CH8N3O4PS (C2/c): calculated and measured properties

### Volume
| source | value | notes |
|---|---|---|
| r2SCAN+rVV10 | 9.46 Å³/atom | calculated |
| lab | 9.82 Å³/atom | 293 K, diffraction |